First-principles data

At the PBE level, GeSi3 (R3m) shows a V/N of 21.2 Å³ per atom.
According to LDA, WReS4 (P21/m) (at p = 2 GPa) has a V/N of 16.5 Å³ per atom.
According to PBEsol, Ti4Al2CN (P-3m1) has a V/N of 13.3 Å³ per atom.
According to CHGNet 0.3.0 (machine-learned potential), silicon(IV) oxide (P6322) (ε_biax = +0.75% in the (11-20) plane) has a V/N of 16.4 Å³ per atom. Measurements on unstrained SiO2 (P3221) find a volume of 12.56 Å³/atom (diffraction).
At the revPBE level, FeCoMn2 (Fm-3m) shows a V/N of 11.7 Å³ per atom.
According to PBE, W2FeB2 (P4/mbm) has a V/N of 10.6 Å³ per atom.
According to PBEsol, TiO2 (Fd-3m) (+2.4% biaxial strain in the (001) plane) has a V/N of 24.4 Å³ per atom. In experiments on unstrained TiO2 (P42/mnm), the volume is 10.41 Å³/atom (diffraction).
At the SevenNet-l3i5 (machine-learned potential) level, EuNi2As2 (I4/mmm) (ε_biax = +0.8% in the (001) plane) shows a V/N of 17.2 Å³ per atom.